Computed values

| Formula | Symmetry | System | Method | Remark | Result | observed |
|---|---|---|---|---|---|---|
| zinc orthovanadate | Cmce, orthorhombic | (100) biaxial strain, ε∥ = +2.4%, ε⊥ = 0 | r2SCAN | - | calculated band gap 3.06 eV | unstrained Zn3V2O8 (Cmce): band gap 2.96 eV (powder, UV-vis absorption edge with integrating sphere) |
| Al₈Cu₃Pt | C222, orthorhombic | -0.75% isotropic strain within the (001) plane | LDA | - | density of states within about 0.4 eV of the Fermi level 0.352 states/eV per atom | - |
| SnTi₂Pb₃O₉ | Pm, monoclinic | (001) biaxial strain, ε∥ = +2.25%, ε⊥ = 0 | PBEsol | - | hole mass (harmonic mean over directions) 0.654 m_e; energy relative to the unstrained cell 10.76 meV/atom; mean in-plane stress, positive in tension 5.917 GPa | - |
| NaAgSe | Pnma, orthorhombic | - | PBE | - | volume 21.9 Å³/atom | - |
| Al₄ZnMgO₈ | F4̄3m, cubic | - | PBE | - | calculated band gap 4.31 eV | - |
| Sn2SeTe | R-3m | +3% uniaxial strain along [1-100] | PBE | - | energy relative to the unstrained cell 4.301 meV/atom; uniaxial stress, positive in tension 1.527 GPa | - |
| Cu₄Hf₃Ge₂ | P6̄2m, hexagonal | uniaxial [112̄0] strain of +3.6% | LAK | - | density of states within about 0.2 eV of the Fermi level 0.343 states/eV per atom | - |
| TiZr₂HfO₈ | C222, orthorhombic | [010]–[100] shear strain: +1.5% | HSE06 | - | calculated smallest direct gap 4.628 eV | - |
| Cd7HgS8 | Cm | - | PBEsol | - | mean distance from the S site to its 4 nearest neighbours 2.529 Å | - |
| Sn₄ZnPdY₂ | P4/mmm, tetragonal | - | PET-OMat-S (machine-learned potential) | - | volume 23.0 Å³/atom | - |
| Al3As2Sb | I-4m2 | - | AM05 | - | lowest optical phonon at the zone centre (negative if imaginary) 69.27 cm⁻¹ | - |
| platinum monogermanide | P2₁3, cubic | - | SevenNet-l3i5 (machine-learned potential) | - | formation energy -0.35 eV/atom | PtGe (Pnma): formation enthalpy -90.79 kJ/mol (direct synthesis calorimetry) |
| InGa2AlSe6 | R3 | - | revTPSS | doubtful | density of states within about 0.2 eV of the Fermi level 0.008 states/eV per atom | - |
| barium chloride | Pnma, orthorhombic | -2.4% isotropic strain within the (001) plane | PBEsol | without LO-TO splitting | highest zone-center phonon frequency 210 cm-1 | - |
| Pt₃Sc | Pm3̄m, cubic | keeping the GdPt₃ lattice | PBEsol | - | bulk modulus 135 GPa | - |
| In₃SbP₂ | I4̄m2, tetragonal | -1.5% isotropic strain within the (110) plane | WC | without LO-TO splitting | highest zone-center phonon frequency 306 cm-1 | In3SbP2 (alloy, F-43m): highest zone-centre phonon 295 cm⁻¹ (film, room-temperature Raman scattering) |
| RbWAs2F | P4/mmm | - | r2SCAN | - | formation energy -0.58 eV/atom | - |
| Ti₂Hf₃N₅ | R3̄m, rhombohedral | uniaxial [0001] strain of -2% | PBE | - | lattice constant a 3.160 Å; lattice constant c 37.44 Å; density 10.79 g/cm³; mean distance to the nearest neighbour 2.201 Å; shortest distance from Ti to its first shell of neighbours 2.145 Å; longest distance from Ti to its first shell of neighbours 2.203 Å | - |
| Zn₂HfBa | P4/mmm, tetragonal | uniaxial [110] strain of +1% | LDA | - | density of states within about 0.2 eV of the Fermi level 0.667 states/eV per atom; mean Fermi velocity 3.967 10⁵ m/s | - |
| HgMgSeTe | Pmm2, orthorhombic | - | PBE | - | shear modulus (Hill average) 13.51 GPa; Young's modulus (Hill average) 36.23 GPa; Poisson's ratio (Hill average) 0.341; longitudinal speed of sound in a polycrystal 3.167 km/s; transverse speed of sound in a polycrystal 1.555 km/s | - |
| cupric oxide | P4₂/mmc, tetragonal | -1.2% isotropic strain within the (001) plane | SevenNet-l3i5 (machine-learned potential) | - | volume 11.0 Å³/atom | unstrained CuO (C2/c): volume 10.11 Å³/atom (diffraction) |
| Cd₄Hg₂Se₃Te₃ | P3m1, trigonal | - | PBEsol | - | formation energy -0.35 eV/atom | - |
| boron nitride | P6₃/mmc, hexagonal | +1% isotropic strain within the (0001) plane | r2SCAN+rVV10 | without LO-TO splitting | highest zone-center phonon frequency 1320 cm-1 | unstrained BN (hexagonal, AA' stacking, P63/mmc): highest zone-centre phonon 1367 cm⁻¹ (infrared spectroscopy) |
| PdZrSi₂ | P4/mmm, tetragonal | - | LDA | - | density of states within about 0.2 eV of the Fermi level 0.469 states/eV per atom; mean Fermi velocity 5.323 10⁵ m/s | - |
| ReSSe | P6₃mc, hexagonal | - | PBE+D3(BJ) | - | bulk modulus 56 GPa | - |
| Hf₂PbBaO₆ | Pmm2, orthorhombic | - | MACE-MPA-0+D3(BJ) (machine-learned potential) | - | formation energy -3.20 eV/atom | - |
| GeTiO₄ | Pmn2₁, orthorhombic | keeping the GeSiO₄ lattice | LDA | - | mean distance to the nearest neighbour 1.824 Å; mean distance from the Ti site to its 6 nearest neighbours 1.867 Å | - |
| titanium dioxide | P4₂/nmc, tetragonal | - | PET-OMat-S (machine-learned potential) | without LO-TO splitting | highest zone-center phonon frequency 625 cm-1 | TiO2 (rutile, P42/mnm): highest zone-centre phonon 826 cm⁻¹ (Raman) |
| Ni₃Pd₂Co | C2, monoclinic | uniaxial [001] strain of -1% | PBEsol | - | net magnetic moment 0.75 μB/atom | - |
| tetragonal lithium indium oxide | - | (001) biaxial strain, ε∥ = +3%, ε⊥ = 0 | PBEsol | - | static dielectric constant 32.9 | - |
| Co₆TaTi | P4/mmm, tetragonal | (100) biaxial strain, ε∥ = +4.5%, ε⊥ = 0 | PBE | - | mean distance to the nearest neighbour 2.615 Å; shortest distance from Ti to its first shell of neighbours 2.612 Å; longest distance from Ti to its first shell of neighbours 2.668 Å | - |
| NbCl₂I₂ | Immm, orthorhombic | - | r2SCAN+D3(BJ) | - | formation energy -1.25 eV/atom | - |